Computed values

With r²SCAN, we obtain for CuCdAlTe₃ (space group Cm) a mean atomic volume of 30 Å³/atom. With PBEsol, we obtain for scheelite-type YVO₄ (space group I4₁/a) a mean atomic volume of 12 Å³/atom. Experimentally, YVO4 (I41/amd) has a volume of 13.28 Å³/atom (diffraction). Calculations on Ag₇Al (space group I4/mmm) with EAM (force field) yield a mean atomic volume of 17 Å³/atom. With PET-OMat-S (machine-learned potential), we obtain for Tl2TeCl4Br2 (space group I4/mmm) a mean atomic volume of 33 Å³/atom.